Calculated properties

Formula	Symmetry	Case	Theory	Remark	Result	experimental value
rhombohedral CaNpO4	R-3m	-	PBE	-	E_form -2.93 eV per atom	-
cubic CrPtSb	F-43m	-	PBE	-	mass per unit volume 10.18 g cm⁻³; signed distance to the hull of all other phases (positive above) 205 meV atom⁻¹; cohesion energy 4.26 eV per atom; D(EF) 0.71 per eV per atom	-
monoclinic NiOsO4	P2/c	-	r2SCAN	-	E_form -1.16 eV per atom	-
cubic Rh2VSn	Fm-3m	-	PBE	-	mass per unit volume 9.94 g cm⁻³; signed distance to the hull of all other phases (positive above) 112 meV atom⁻¹; cohesion energy 5.31 eV per atom; D(EF) 1.39 per eV per atom	-
Rh3Tl2Pb	P6/mmm	-	PBEsol	-	net magnetic moment μ 0.00 μ_B/atom	-
trigonal CuTiSbTe2	P-3m1	-	r2SCAN	-	net magnetic moment μ 0.00 μ_B/atom	-
hexagonal Cr3Mn3BP2	P-62m	-	PBE	-	net magnetic moment μ 0.65 μ_B/atom	-
triclinic Na2IrO4	P-1	-	r2SCAN	-	net magnetic moment μ 0.00 μ_B/atom	-
tetragonal Rb3YF6	I4/m	-	G₀W₀@r2SCAN	-	minimum direct gap from r²SCAN-based G₀W₀ 10.35 eV; ΔEg (direct minus fundamental, G0W0 from r²SCAN) 0.14 eV	-
K2HgSnTe4	I-42m	-	r2SCAN+rVV10	-	mean atomic volume 33.8 Å³/atom	-
K2LiMnP2	P-4m2	-	PBE	-	mass per unit volume 2.45 g cm⁻³; cohesion energy 2.80 eV per atom; D(EF) 0.27 per eV per atom	-
monoclinic (SCl2)(POCl3)	P2_1/m	-	r2SCAN+rVV10	-	calculated electronic band gap 1.80 eV	-
monoclinic Rb2Na9LiO6	Pm	-	r2SCAN	-	E_form -1.33 eV per atom	-
rhombohedral TiVO3	R3c	-	r2SCAN linear response	-	spin-wave bandwidth (linear response) 81 meV; paramagnetic Curie temperature θp from linear-response theory -373 K; spin-wave speed c from linear-response exchange parameters 25.1 km s⁻¹; molecular-field Néel point from a linear-response calculation 378 K	-
monoclinic Mn5O6	C2	-	r2SCAN	the magnetic order is undecided	net magnetic moment μ 0.00 μ_B/atom	-
tetragonal MnGeIrO6	P-42_1m	-	r2SCAN	-	net magnetic moment μ 0.00 μ_B/atom	-
Ti2C	Fd-3m	-	PBE	-	E_form -0.66 eV per atom	-
RbBaPS4	Pnma	-	r2SCAN+rVV10	-	calculated Eg (direct) 2.54 eV	-
orthorhombic TiBr3	Cmcm	bands: r2scan	constrained RPA (on r2SCAN's bands without spin)	-	cRPA Hubbard U for the frontier d bands 3.2 eV; cRPA Hund's coupling J for the frontier d bands 0.38 eV; correlation strength U/W of the frontier d bands from constrained RPA 3.14; ratio of the intersite electron-transfer energy cost to the hopping-induced orbital broadening 2.35	-
tetragonal Gd2Os2O11	I4/mmm	-	r2SCAN	-	E_form -1.73 eV per atom	-
elpasolite Cs2KGaF6	-	-	r2SCAN0	-	calculated Eg (direct) 10.14 eV; mass per unit volume 4.55 g cm⁻³; signed distance to the hull of all other phases (positive above) -37 meV atom⁻¹	-
rhombohedral Th3Zr2Pt5Sn5	R3m	-	HSE06	-	calculated electronic band gap 1.08 eV	-
triclinic RbBe3H7	P1	-	Slack's formula on r2SCAN+rVV10's elastic constants	-	lattice thermal conductivity estimated with the Slack equation at room temperature 2.5 W/(m·K)	-
rhombohedral S	R-3	-	r2SCAN+rVV10	-	E_form 0.04 eV per atom	S (β (monoclinic), P21/c): formation enthalpy 0.3 kJ/mol, or 0.0031 eV/atom
tetragonal Sr2GaTaO6	I4/m	-	r2SCAN	-	E_form -3.05 eV per atom	-
Mn10Ir16P3	P4/mmm	-	r2SCAN	the magnetic order is undecided	largest local moment 3.49 μ_B; saturation magnetic polarisation Js 0.00 T; magnitude of the spin polarisation P at the Fermi energy 0.0 %; FM stabilisation energy against the most favourable competing order -321 meV per magnetic atom	-
VMnFeSi	F-43m	-	r2SCAN	-	mean atomic volume 10.9 Å³/atom	-
rhombohedral LaYB2N4	R32	-	r2SCAN+rVV10	-	E_form -1.62 eV per atom	-
tetragonal Cd2GeSe4	I-42m	-	r2SCAN+rVV10	-	E_form -0.54 eV per atom	-
tetragonal ordered Rb0.5K0.5Na2P	P4/mmm	-	HSE06	-	calculated Eg (direct) 1.65 eV	-
triclinic Pb2HgCrO6	P-1	spin-paired calculation	r2SCAN	-	mean atomic volume 17.2 Å³/atom	Pb2HgCrO6 (P-1): volume 16.56 Å³/atom (293 K, diffraction)
monoclinic MnS3	C2/m	-	PBE	-	mean atomic volume 17.3 Å³/atom	-